Calculated properties

PBEsol gives AlB2PAs2 (space group Imm2) (remark: without LO-TO splitting) a top zone-centre optical mode of 709 cm-1. r²SCAN predicts that Rb2AuH5 (space group I4mm) (keeping the Cs2AuH5 lattice) (remark: without LO-TO splitting) has a top zone-centre optical mode of 2058 cm-1. LDA (VWN) predicts that SrY3Zn2 (space group P4/mmm) (on the lattice of SrCa3Zn2) has an average DOS within approximately ±0.2 eV of the Fermi level of 1.536 states/eV per atom. WC predicts that NiSn (space group P213) has an average DOS within approximately ±0.2 eV of the Fermi level of 0.445 states/eV per atom. LDA predicts that Sn4SSe2Te (space group P2/m) has a volume of 26 Å^3/atom. MACE-MPA-0 (machine-learned potential) predicts that TaNbAs4 (space group Cm) (uniaxially strained by +3% along [001]) has a strain energy per atom of 9.237 meV atom⁻¹ and a uniaxial stress (+ tensile, − compressive) of 5.459 GPa. SevenNet-l3i5 (machine-learned potential) predicts that Rb4BeAs2 (space group R-3m) (remark: without LO-TO splitting) has a top zone-centre optical mode of 820 cm-1. MACE-MPA-0 (machine-learned potential) predicts that Au3AgCu2 (space group P4/mmm) has an arithmetic mean of the Voigt and Reuss shear moduli of 30.15 GPa, a VRH-averaged elastic modulus E of 83.46 GPa, a second-order elastic constant C11 of 150.1 GPa, a second-order elastic constant C12 of 95.83 GPa, a second-order elastic constant C13 of 113.1 GPa and a second-order elastic constant C33 of 135.9 GPa. PET-OMat-S+D3(BJ) (machine-learned potential) predicts that Ba2MgS2Br2 (space group I4/mmm) has a second-order elastic constant C44 of 11.33 GPa, a Poisson's ratio (Voigt–Reuss–Hill average) of 0.288, a longitudinal wave speed cL in a polycrystal of 3.868 km s⁻¹, a transverse sound velocity vt of the polycrystalline aggregate of 2.110 km s⁻¹ and a Debye temperature from elastic constants of 228.4 K. r²SCAN gives BaIr2Cd (space group R-3m) a calculated density of 10.13 g cm⁻³, a mean nearest-neighbor separation of 2.742 Å, an a of 4.635 Å, a unit-cell parameter c of 16.76 Å and a ⟨d⟩ from the Ir site to its 7 NNs of 2.719 Å. r2SCAN+D3(BJ) predicts that TiSnTaS6 (space group P3m1) has a second-order elastic constant C33 of 40.48 GPa, a second-order elastic constant C44 of 11.78 GPa and a Poisson's ratio (Voigt–Reuss–Hill average) of 0.229. PBEsol gives Na2YSbS4 (space group P2/m) (remark: without LO-TO splitting) a top zone-centre optical mode of 272 cm-1. revTPSS predicts that Mg2NiCu3 (space group R-3m) has an average DOS within approximately ±0.2 eV of the Fermi level of 0.355 states/eV per atom. PET-OMat-S (machine-learned potential) gives Zr3TaC2N2 (space group R-3m) (under biaxial strain of +3% in the (0001) plane) (remark: without LO-TO splitting) a top zone-centre optical mode of 612 cm-1. LDA predicts that Mg2Cu2SnSb (space group P-4m2) has a theoretical Eg of 0.0 eV. r2SCAN+rVV10 gives D03 Mn3Ga (space group Fm-3m) (remark: not the ground state; doubtful: it includes the strain energy of another functional's geometry) an E_f of 0.0 eV/atom. AM05 predicts that Mg2Zn2SeTe3 (space group Cm) has a volume of 30 Å^3/atom. LDA gives Pt5Au (space group P-62m) an average DOS within approximately ±0.2 eV of the Fermi level of 1.715 states/eV per atom. PBEsol gives Mg2Al5In (space group C222) a bulk elastic modulus of 64 GPa. r²SCAN gives Ba4SiGeO8 (space group Pmn2_1) (at a pressure of 16 GPa) a frequency of the lowest Γ-point optical mode (negative values denote imaginary frequencies) of 71.06 cm-1. r²SCAN predicts that Li7TaO6 (space group R3) has a static relative permittivity of 12. r²SCAN gives LaAlF6 (space group R-3) (remark: doubtful: the cell's symmetry or starting geometry may have kept it from a lower structure) a volume of 18 Å^3/atom. r²SCAN gives AgPdSn (space group Amm2) an E_f of -0.2 eV/atom. HISS predicts that TlSbF6 (space group C2/m) has a theoretical minimum vertical band gap of 6.132 eV. mBEEF gives KLiPdCl6 (space group P312) (under biaxial strain of -2.4% in the (11-20) plane) a volume of 26 Å^3/atom. PBEsol gives Ba2CdB2O6 (space group C2/m) (+2% uniaxial strain along [010]) a static relative permittivity of 14. SOGGA gives KScS2 (space group R-3m) a frequency of the lowest Γ-point optical mode (negative values denote imaginary frequencies) of 119.4 cm-1. PBE0+SOC predicts that SrBi2O4 (space group C2/m) (-1.5% biaxial strain in the (100) plane) has a theoretical minimum vertical band gap of 4.417 eV. r2SCAN+D3(BJ) gives CdI2-type vanadium(IV) telluride a volume of 26 Å^3/atom. In experiments on VTe2 (C2/m), the volume is 24.47 Å³/atom (diffraction). WC gives ZnIn2SiN4 (space group I-42m) (remark: doubtful: it includes the strain energy of another functional's geometry) an E_f of -0.4 eV/atom. r²SCAN gives SrIn2O4 (space group Pnma) (-0.8% biaxial strain in the (001) plane) a volume of 13 Å^3/atom. In the lab, unstrained SrIn2O4 (Pnma) shows a volume of 13.10 Å³/atom (diffraction). r²SCAN predicts that K2ScSbTeS3 (space group Pm) has a volume of 27 Å^3/atom.